compound & symmetry & system & theory & remark & result & experimental value \\
\hline
TiRh5 & Cmmm & at 15 GPa & HSE06 hybrid DFT & - & cell volume per atom 13.0 Å³ per atom & - \\
Ca4Mg2SbAsBi2 & Cm & - & evGW0@r2SCAN & - & calculated band gap 1.28 eV & - \\
rhombohedral LuBiO$_{3}$ & R-3 & at 6 GPa & PET-OMAD-S (machine-learned potential) & - & cell volume per atom 13.7 Å³ per atom & - \\
monoclinic nitrogen dioxide & - & - & HSE06+D3 & - & cell volume per atom 13.2 Å³ per atom & volume = 13.54 Å³/atom (228 K, diffraction) \\
orthorhombic LaPt & Cmcm & - & HISS & - & average DOS within approximately ±0.2 eV of the Fermi level 0.576 states/eV per atom; Fermi-surface average of v$_{F}$ 6.570 10⁵ m/s & - \\
ilmenite-type cadmium metastannate & - & +0.75% uniaxial strain along [11-20] & HSE06 hybrid DFT & - & cell volume per atom 13.0 Å³ per atom & - \\
tetragonal Mg$_{5}$S$_{2}$Te$_{3}$ & I-4m2 & - & rMS-RPBEl & - & cell volume per atom 29.8 Å³ per atom & - \\
rhombohedral BeCd$_{2}$ZnS$_{4}$ & R3m & +2.4% uniaxial strain along [11-20] & r2SCAN meta-GGA & - & cell parameter along the c axis 38.77 angstrom; mass per unit volume 4.184 g cm⁻³; average nearest-neighbour interatomic distance 2.320 angstrom; minimum first-shell coordination distance d$_{min}$ of Be 2.062 angstrom; maximum first-shell bond length around beryllium 2.360 angstrom; average transverse strain -0.759 % & - \\
cubic Co$_{3}$Si & Fm-3m & - & r2SCAN+rVV10 & doubtful: it includes the strain energy of another functional's geometry & formation energy -0.28 eV atom⁻¹ & - \\
rutile tin dioxide & P4$_{2}$/mnm & +3.6% biaxial strain in the (110) plane & r2SCAN meta-GGA & - & unit-cell parameter a 4.822 angstrom; cell parameter along the c axis 3.323 angstrom; mass per unit volume 6.484 g cm⁻³; average nearest-neighbour interatomic distance 2.087 angstrom; minimum first-shell coordination distance d$_{min}$ of O 2.050 angstrom; maximum first-shell bond length around oxygen 2.144 angstrom & unstrained SnO2 (P42/mnm): density = 6.95 g/cm³ (298 K); unstrained SnO2 (tetragonal, P42/mnm): a = 4.737, c = 3.185 Å \\
Ti2Mn2AlGa3 & I4mm & - & DFT (PBEsol) & - & calculated band gap 0.00 eV & - \\
tetragonal Ga$_{2}$AlNAs$_{2}$ & I-4m2 & at 2.5 GPa & HSE12s & - & calculated smallest direct gap 0.821 eV & - \\
monoclinic Sc$_{3}$In$_{2}$AlN$_{6}$ & P2/m & - & DFT (PBEsol) & - & compression modulus 203 GPa & - \\
TiCo4Ag3 & I4/mmm & - & r2SCAN meta-GGA & doubtful & lowest optical phonon frequency at Γ (imaginary shown as negative) 89.78 cm^-1 & - \\
tetragonal Zr$_{2}$Mg & I4/mmm & - & r2SCAN meta-GGA & without LO-TO splitting & highest-frequency Γ mode without LO–TO splitting 218 cm^-1 & - \\
orthorhombic Ge$_{4}$SSe$_{2}$Te & Cmmm & - & HISS & - & cell volume per atom 22.5 Å³ per atom & - \\